First-principles data

At the PBE+D3(BJ) level, a neutral S-site vacancy in ordered Zr0.5Ti0.5SSe (P-3m1, No. 164) (24-atom cell, from the pure elements) shows a formation energy of 2.85 eV. At the DFT-PBEsol level, the (11-20) surface of Nb3VN4 (P-6m2) (7.3 Å film) shows a work function of 4.01 eV. At the RPBE level, the (0001) surface plane of 4H-Ge (6.7 Å film, hydrogen-capped) shows an ionization potential of 4.66 eV. According to DFT-PBE, the (010) surface of HfPdSi (Pnma) (5.8 Å film) has a mean distance to the nearest neighbour of 2.548 Å, a distance between the film's outermost nuclei of 4.083 Å and a shortest distance between two atoms of 2.386 Å. At the HSE06@PBE level, the (0001) surface plane of alpha-quartz SiO2 (9.1 Å film) shows a computed band gap of 5.64 eV. Experiment gives bulk SiO2 (quartz, P3121) a band gap of 9.0 eV (approximate). At the DFT-r2SCAN level, Ag1 Br1 (F-43m, No. 216) shows a mean electronic relative permittivity of 3.985, a long-wavelength refractive index (mean over directions) of 1.996 and a birefringence (extraordinary less ordinary index) of 0.000. When Ag1 Br1 (Fm-3m) is measured, the electronic permittivity is 4.6 (from n squared) and the refractive index is 2.253 (at 589.3 nm). At the DFT-PBEsol level, the (001) surface plane of rock salt PbTe (Fm-3m, No. 225) (19.3 Å film) shows an electron affinity of 3.73 eV. Measurements on PbTe (Fm-3m) find an electron affinity of 4.6 eV (photoemission). According to r²SCAN+D3(BJ), a 2D slab of Ga3 In3 Se5 Te1 (Cm, No. 8) (2 layers) (remark: doubtful) has an ionization potential of 5.46 eV. At the DFT-PBEsol level, a 2D slab of Cl2 Fe1 (R-3m, No. 166) (1 layer) shows a work function of 5.14 eV. At the DFT-PBE level, the (001) surface plane of rock salt GaN (Fm-3m, No. 225) (6.4 Å film) shows a computed band gap of 0.00 eV. Measurements on bulk GaN (hexagonal, P63mc) find a band gap of 3.4 eV. At the DFT (LDA) level, VSn2S6 (C2/m) (remark: doubtful: it includes the strain energy of another functional's geometry) shows a formation energy of -0.59 eV per atom. At the DFT-PBE level, the (100) surface of RbMoRuAs2 (I-4m2) (5.8 Å film) shows a work function of 3.64 eV.